Calculated properties

PET-MAD-S 1.6 (machine-learned potential) predicts that wurtzite boron monophosphide has a volume of 11.7 Å³ per atom. In the lab, BP (F-43m) shows a volume of 11.77 Å³/atom (diffraction).
PBEsol gives rhombohedral FeF3 (space group R-3c) (+1.12% shear strain between [11-20] and [1-100]) a largest spin moment on one atom of 4.004 μB, an energy relative to the unstrained cell of 0.175 meV/atom and a shear stress of 0.454 GPa. As measured, unstrained FeF3 (rhombohedral, R-3c) has an ordered moment of 4.45 μB (for Fe, neutron diffraction).
PBE predicts that a sheet of boron nitride (+2.4% uniaxial strain along the shortest lattice vector) has a lowest optical phonon at the zone centre (negative if imaginary) of 806.6 cm⁻¹.
r2SCAN gives ordered W0.75Mo0.25S2 (space group P-6m2, no. 187) (under 6 GPa) a hole mass (harmonic mean over directions) of 0.503 m_e.
MACE-MPA-0 (machine-learned potential) predicts that Zr4Ta4SiCN4 (space group C222) has a lowest optical phonon at the zone centre (negative if imaginary) of -27.72 cm⁻¹.
Stillinger-Weber (force field) predicts that ordered Hg0.5Zn0.5S0.75Se0.25 (space group P3m1, no. 156) has a lowest optical phonon at the zone centre (negative if imaginary) of 43.50 cm⁻¹.
r2SCAN+D3(BJ)-ATM predicts that ordered In0.25Ga0.25Al0.5N (space group I-4, no. 82) (uniaxial [100] strain of +2.4%, laterally clamped) has an energy relative to the unstrained cell of 5.678 meV/atom and a uniaxial stress, positive in tension of 6.438 GPa.
PBE+D3(BJ) gives ordered GaP0.4As0.6 (space group R3m, no. 160) (+1.5% strain applied along the [11-20] axis) a hole mass (harmonic mean over directions) of 0.121 m_e.
GFN1-xTB (tight binding) predicts that Pb4SSeTe2 (space group C2/m) (+1.5% uniaxial strain along [100]) has an energy relative to the unstrained cell of 0.964 meV/atom and a uniaxial stress, positive in tension of 0.781 GPa.
LDA gives HfSSe (space group P3m1, no. 156) a lowest optical phonon at the zone centre (negative if imaginary) of 110.5 cm⁻¹.
PET-MAD-S 1.6 (machine-learned potential) predicts that hafnium orthosilicate (space group F-43m, no. 216) ((001) in-plane biaxial strain of -0.75%) has a volume of 22.8 Å³ per atom. Measurements on unstrained HfSiO4 (I41/amd) find a volume of 10.73 Å³/atom (diffraction).
LAK gives La2PtSiO6 (space group P4/mmm) (remark: doubtful) a density of states within about 0.2 eV of the Fermi level of 0.039 states/eV per atom.
PBE+D3(BJ) gives SnPt2Se6 (space group P-3m1, no. 164) a density of states within about 0.2 eV of the Fermi level of 0.168 states/eV per atom.
HSE06 gives PTaO4 (space group Cmmm, no. 65) a computed band gap of 0.24 eV.
HSE06 predicts that a sheet of WSSe (+0.75% uniaxial strain along the shortest lattice vector) has a computed smallest direct gap of 2.287 eV.
PBEsol predicts that TiWPtAl (space group P4mm, no. 99) (remark: doubtful) has a resistivity times mean free path, ρλ (mean over directions) of 10.65 10⁻¹⁶ Ω m² and a resistivity times mean free path, ρλ (along c) of 24.29 10⁻¹⁶ Ω m².
r2SCAN predicts that Ca3Hf3Cd2C2 (space group P-4m2, no. 115) ((001) in-plane biaxial strain of +3%) has a lattice constant a of 4.813 Å, a lattice constant c of 9.494 Å, a density of 6.828 g/cm³, a mean distance to the nearest neighbour of 2.537 Å, a shortest distance from C to its first shell of neighbours of 2.167 Å and a longest distance from C to its first shell of neighbours of 2.580 Å.
GW (G0W0@PBEsol) gives rock-salt LiCl (space group Fm-3m) (+4.5% biaxial strain in the (110) plane, other dimensions held) a computed smallest direct gap of 8.381 eV. Measurements on unstrained LiCl (NaCl structure, Fm-3m) find a band gap of 9.5 eV (approximate value).
PBEsol predicts that ordered InGa0.5Al0.5Se3 (space group P-6m2, no. 187) has a density of 5.472 g/cm³, a mean distance to the nearest neighbour of 2.565 Å, a lattice constant a of 4.170 Å, a lattice constant c of 16.12 Å and a mean distance from the Se site to its first shell of neighbours of 2.602 Å.
PBEsol gives TiSnO (space group P3m1, no. 156) a density of states within about 0.2 eV of the Fermi level of 0.470 states/eV per atom and a mean Fermi velocity of 4.027 10⁵ m/s.
PET-OMat-S (machine-learned potential) gives NaCu2 (space group Fd-3m, no. 227) (at the lattice parameters of NaPt2) a longitudinal speed of sound in a polycrystal of 3.415 km/s, a transverse speed of sound in a polycrystal of 1.997 km/s and an elastic Debye temperature of 250.9 K.
PBE predicts that Hf2Ti3N5 (space group R-3m) (+1% biaxial strain in the (0001) plane) has a lattice constant a of 3.130 Å, a lattice constant c of 37.44 Å, a density of 8.947 g/cm³, a mean distance to the nearest neighbour of 2.187 Å, a shortest distance from Ti to its first shell of neighbours of 2.157 Å and a longest distance from Ti to its first shell of neighbours of 2.187 Å.
PBE gives Mg3Zn4O7 (space group R3m, no. 160) (ordered, space group R3m, 29% unlike pairs) an energy of formation of -1.95 eV per atom.
r2SCAN gives a sheet of HfNbSe2Te2 (remark: doubtful) a work function of 4.97 eV.
HSE06@PBE predicts that ordered In0.375Ga0.625Se0.75S0.25 (space group P3m1, no. 156) ((0001) in-plane biaxial strain of +1%) has a computed band gap of 1.27 eV.
PBEsol predicts that a sheet of tin(II) sulfide has a hole mass (harmonic mean over directions) of 0.158 m_e.
MACE-MPA-0 (machine-learned potential) predicts that Ag2Cu3AuSn2 (space group Pm, no. 6) has a lowest optical phonon at the zone centre (negative if imaginary) of 38.39 cm⁻¹.
PET-OMat-S (machine-learned potential) gives In3P2As (space group P3m1, no. 156) an elastic constant C44 of 25.65 GPa.
PBEsol predicts that Co2Pt5NiSi8 (space group Cm, no. 8) (+1% strain applied along the [100] axis) has a longest distance from Ni to its first shell of neighbours of 2.820 Å and a mean transverse strain of -0.327 %.
HSE06@PBE predicts that Zr2N2O (space group C2/m, no. 12) has a computed band gap of 3.12 eV.
r2SCAN predicts that TiWCN (space group R3m, no. 160) has a lattice constant a of 3.046 Å, a lattice constant c of 15.07 Å, a density of 10.60 g/cm³, a mean distance to the nearest neighbour of 2.129 Å, a shortest distance from C to its first shell of neighbours of 2.092 Å and a longest distance from C to its first shell of neighbours of 2.125 Å.
PBE predicts that TiCo (space group Pm-3m, no. 221) (remark: not the ground state) has a density of states within about 0.2 eV of the Fermi level of 0.859 states/eV per atom, a mean Fermi velocity of 3.491 10⁵ m/s, a spin polarisation near the Fermi level of 47.88 %, a shear modulus (Hill average) of 69.35 GPa, a Young's modulus (Hill average) of 182.6 GPa and an elastic constant C11 of 259.9 GPa. Experiment gives it a shear modulus of 54 GPa, a Young's modulus of 143 GPa and a C11 of 203 GPa (rectangular parallelepiped resonance).